Computed values

Crystal	Space group	Case	Method	Remark	Result	experimental value
LaIrPtGa2	Cmme	Cu substituting for Pt, 1 in 6	DFT-PBEsol	-	cell parameter a 6.083 Å; lattice parameter b 6.079 Å; unit cell dimension c 10.09 Å; mean dopant–neighbour distance over the 5 closest atoms 2.447 Å; ΔV_atom/V_atom -0.727 %	-
ordered Cd0.75Hg0.25S	No. 31	-	DFT-HSE06	-	cell parameter a 8.357 Å; lattice parameter b 7.236 Å; unit cell dimension c 6.798 Å; density ρ 5.381 g/cc; avg. NN distance rNN 2.551 Å; shortest interatomic contact 2.547 Å	-
Hf2VPd2Ni2As4	Pm	-	DFT-r2SCAN	-	cell parameter a 6.343 Å; lattice parameter b 3.842 Å; unit cell dimension c 7.344 Å	-
AlFeMnMo	No. 216	Cu substituting for Mn (Cu_Mn), sublattice concentration 1/8	DFT-r2SCAN	-	cell parameter a 5.825 Å; mean dopant–neighbour distance over the 8 closest atoms 2.540 Å; ΔV_atom/V_atom 0.449 %	-
theta-CuAl2	-	Mn substituting for Cu (Mn_Cu), 12.5% Mn doping	DFT-r2SCAN	-	cell parameter a 6.022 Å; unit cell dimension c 4.803 Å; mean dopant–neighbour distance over the 10 closest atoms 2.539 Å; ΔV_atom/V_atom 0.795 %	-
Bi2Ni3Te2	-	(001) slab, roughly 12 angstroms thick, using the ordered phase's crystallographic axes	DFT-PBEsol	-	cell parameter a 4.031 Å; lattice parameter b 12.27 Å; avg. NN distance rNN 2.564 Å; vertical height h between the lowest and highest atoms 9.112 Å	-
HfSc2BaO6	No. 26	F substituting for O (F_O) (site 3 of 4), 8.33% F doping	DFT-r2SCAN	-	cell parameter a 8.243 Å; lattice parameter b 5.415 Å; unit cell dimension c 5.727 Å; mean dopant–neighbour distance over the 2 closest atoms 2.346 Å; ΔV_atom/V_atom 1.303 %	-
Ta2CN	P-6m2	-	DFT-r2SCAN	-	cell parameter a 2.991 Å; unit cell dimension c 11.48 Å	-
TiHf3Pb4O12	No. 6	Sn substituting for Pb (Sn_Pb) (site 3 of 3), sublattice concentration 1/8	DFT-HSE06	-	cell parameter a 4.175 Å; lattice parameter b 11.52 Å; unit cell dimension c 5.817 Å; mean dopant–neighbour distance over the 3 closest atoms 2.204 Å; ΔV_atom/V_atom 0.113 %	-
Sn2Te3	No. 12	-	r2SCAN+rVV10	-	cell parameter a 7.363 Å; lattice parameter b 4.223 Å; unit cell dimension c 10.57 Å; density ρ 6.484 g/cc; avg. NN distance rNN 2.989 Å; average distance d_avg from Te to the 3 nearest atoms 3.017 Å	-
Al2GaAs3	No. 186	Ge substituting for As (Ge_As) (next to 4 Al), sublattice concentration 1/24	DFT-r2SCAN	-	cell parameter a 3.999 Å; unit cell dimension c 19.84 Å; mean dopant–neighbour distance over the 4 closest atoms 2.460 Å; ΔV_atom/V_atom 0.196 %	-
Sn2Zn2Ba3	No. 12	-	DFT-r2SCAN	-	cell parameter a 12.63 Å; lattice parameter b 5.093 Å; unit cell dimension c 8.254 Å	-
Hg7Se3Te4	Cm	Ga substituting for Hg (site 6 of 7), 1 in 21	DFT-r2SCAN	-	cell parameter a 7.862 Å; lattice parameter b 4.535 Å; unit cell dimension c 25.87 Å; mean dopant–neighbour distance over the 4 closest atoms 2.544 Å; ΔV_atom/V_atom -0.411 %	-
InYO3	No. 185	W substituting for In (W_In), sublattice concentration 1/6	DFT-HSE06	-	cell parameter a 6.270 Å; unit cell dimension c 12.21 Å; mean dopant–neighbour distance over the 5 closest atoms 1.951 Å; ΔV_atom/V_atom -0.913 %	-
UNa2TeO7	No. 40	Ca substituting for Na (Ca_Na) (8-fold site), sublattice concentration 1/8	DFT-PBEsol	-	cell parameter a 7.580 Å; lattice parameter b 10.40 Å; unit cell dimension c 7.503 Å; mean dopant–neighbour distance over the 8 closest atoms 2.555 Å; ΔV_atom/V_atom -0.522 %	-
ordered In0.875Al0.125As	No. 119	-	DFT-PBEsol	-	cell parameter a 8.541 Å; unit cell dimension c 12.08 Å	-
HfZr2Ga2	P4/mbm	Al substituting for Ga, 1 in 12	DFT-r2SCAN	-	cell parameter a 7.286 Å; unit cell dimension c 3.714 Å; mean dopant–neighbour distance over the 9 closest atoms 2.840 Å; ΔV_atom/V_atom 0.279 %	-
MgCaAsO4F	No. 15	P substituting for O (P_O) (3-fold site), 4.17% P doping	DFT-HSE06	-	cell parameter a 6.767 Å; lattice parameter b 9.008 Å; unit cell dimension c 7.192 Å; mean shortest interatomic distance from the doping site 2.185 Å; ΔV_atom/V_atom 2.910 %	-
beta-TiAl2O5	No. 63	-	DFT-r2SCAN	-	cell parameter a 3.596 Å; lattice parameter b 9.348 Å; unit cell dimension c 9.665 Å; density ρ 3.717 g/cc; avg. NN distance rNN 1.850 Å; average distance d_avg from Al to the 6 nearest atoms 1.916 Å	a = 3.6 Å (pseudobrookite, Cmcm setting, single-crystal X-ray diffraction, on the paper's own axes), density = 3.73 g/cm³ (298 K)
Ag3SbF12	No. 2	-	DFT-PBEsol	-	cell parameter a 5.452 Å; lattice parameter b 5.708 Å; unit cell dimension c 7.978 Å	-
Zr3AlS	Cmcm	-	DFT-r2SCAN	-	cell parameter a 3.532 Å; lattice parameter b 12.12 Å; unit cell dimension c 9.424 Å	-
Mo2Zr2C3	No. 160	-	DFT-r2SCAN	-	cell parameter a 3.190 Å; unit cell dimension c 30.63 Å	-
Sc2LuLaO6	No. 44	Cl substituting for O (Cl_O) (site 3 of 3), sublattice concentration 1/18	DFT-r2SCAN	-	cell parameter a 5.733 Å; lattice parameter b 8.293 Å; unit cell dimension c 5.609 Å; mean dopant–neighbour distance over the 3 closest atoms 2.519 Å; ΔV_atom/V_atom 4.348 %	-
AlFe2Mn	No. 225	Au substituting for Al (Au_Al), sublattice concentration 1/8	DFT-r2SCAN	not the ground state	cell parameter a 5.876 Å; mean dopant–neighbour distance over the 8 closest atoms 2.580 Å; ΔV_atom/V_atom 1.785 %	-